formula; space group; system; functional; remark; result; measured
MoWSi4; Cmmm; -; SCAN; doubtful: it includes the strain energy of another functional's geometry; alloy formation enthalpy from the I4/mmm parent compounds WSi2 and MoSi2 -2.265 meV/atom; -
luzonite AlAs4Ga3; P-43m, cubic; -; r2SCAN meta-GGA; doubtful: it includes the strain energy of another functional's geometry; heat of formation -0.5 eV atom⁻¹; -
Sb2Se3; Pnma, orthorhombic; -; PET-MAD-S 1.6+D3(BJ) (machine-learned potential); -; atomic volume 28 Å^3/atom; volume = 27.09 Å³/atom (diffraction)
L12 Ni3Pt; Pm-3m, cubic; (111) surface plane, 8.4 Å thick; DFT (PBE); -; γ_surf 1.8 J m-2; -
ScGaS3; P3m1; sheet, 1 layer; PBE+D3(BJ); doubtful; E_vac − E_CBM 5.9 eV; -
ZrSe3 (zirconium selenide); P2_1/m, monoclinic; sheet, 2-layer; rev-vdW-DF2; -; E_vac − E_CBM 5.3 eV; -
BiGeInTe4; R3m, rhombohedral; -; PBE+rVV10L; doubtful: it includes the strain energy of another functional's geometry; heat of formation -0.2 eV atom⁻¹; -
MoSeTe; -; sheet; DFT (PBE); doubtful; IP 5.5 eV; -
GeInO7ScSi; P1, triclinic; -; HSE06 hybrid DFT; -; calculated VBM–CBM gap 4.9 eV; -
CIY; -; sheet; r2SCAN meta-GGA; -; electron work function 4.4 eV; -
LaCuOS; P4/nmm; As substituting for S, 1 in 8; DFT (PBEsol); -; "calculated largest gap near E_F 1.366 eV; calculated HOMO-LUMO energy gap ΔE_HL 0.000 eV"; undoped LaCuOS (ZrCuSiAs type, P4/nmm): band gap = 3.1 eV (direct)
Mg2Zn3S5 (magnesium zinc sulfide); Cm, monoclinic; N_S (site 1 of 5), substitution level 1/15; PBE+D3; doubtful: the run may have ended in a false, metastable or unconverged electronic or spin state; "M_tot per cell 0.000 Bohr magnetons; largest single-site spin moment (m_max) 0.000 Bohr magnetons"; -
In4SSe3; C2/m, monoclinic; sheet, 1-layer-thick film; PET-OMAD-S+D3(BJ) (machine-learned potential); -; cleaving energy 0.5 J m-2; -
GaAlAsSb; R3m; -; PET-MAD-S 1.6 (machine-learned potential); without LO-TO splitting; ω_max(Γ) 329 cm-1; -
AlGaIn2O8Zn2; R3m, rhombohedral; -; LDA+U; -; average electron effective mass 0.25 mₑ; -
CoCu; C2/m; -; EAM (force field); without LO-TO splitting; ω_max(Γ) 298 cm-1; -